Task: estimate the MACE-MPA-0 (machine-learned potential) result for Co₅Fe₇Ni₂ (space group No. 10).
Answer: compression modulus 194 GPa

Q: What does r2SCAN+rVV10 give for fcc lanthanum metal?
A: The compression modulus is 28 GPa.
As measured, it has a bulk modulus of 24.8 GPa (fcc).

Task: estimate the DFT (PBEsol) result for B2 MgSc (space group Pm-3m).
Answer: compression modulus 52 GPa

Task: estimate the SevenNet-0 (machine-learned potential) result for Be₃HgS₂Se₂ (space group No. 156).
Answer: compression modulus 60 GPa

Q: What does PET-OMAD-S (machine-learned potential) give for ordered Ta₀.₅Nb₀.₅P (space group No. 7) (Pc order with 38% unlike pairs)?
A: The compression modulus is 189 GPa.

Task: estimate the EAM (force field) result for bcc cobalt metal (remark: doubtful: the cell is unstable against strain in DFT).
Answer: compression modulus 203 GPa
In experiments on Co (hcp, P63/mmc), the bulk modulus is 190.3 GPa (298 K, self-consistent average of single-crystal elastic constants).

Task: estimate the PET-OMat-S (machine-learned potential) result for BiCuInSn (space group No. 156).
Answer: compression modulus 39 GPa

Task: estimate the PET-MAD-S 1.6 (machine-learned potential) result for AlGaTe₃ (space group No. 12).
Answer: compression modulus 48 GPa

Q: What does DFT (PBEsol) give for awaruite (FeNi₃)?
A: The compression modulus is 223 GPa.

Q: What does DFT (PBE) give for AlAsIn₂P₂ (space group No. 156)?
A: The compression modulus is 62 GPa.

Task: estimate the MACE-MPA-0 (machine-learned potential) result for MgNa₂O₆Si₂ (space group No. 148).
Answer: compression modulus 56 GPa

Q: What does PET-OMat-S (machine-learned potential) give for B2 CeMg (space group No. 221)?
A: The compression modulus is 28 GPa.

Task: estimate the rVV10 result for GeS (space group Fm-3m).
Answer: compression modulus 62 GPa
When GeS (alpha-SnS type, Pnma) is measured, the bulk modulus is 40.7 GPa.

Q: What does DFT (PBEsol) give for HfTiN2 (space group P4/mmm)?
A: The compression modulus is 291 GPa.

Q: What does PET-OMAD-S (machine-learned potential) give for BiGe₂Sc₃Te₈ (space group No. 6)?
A: The compression modulus is 14 GPa.

Task: estimate the rev-vdW-DF2 result for hexagonal boron nitride.
Answer: compression modulus 139 GPa
Measurements on it find a bulk modulus of 27.4 GPa (hexagonal layered, AA' stacking, 300 K, high-pressure powder XRD in diamond anvil cell).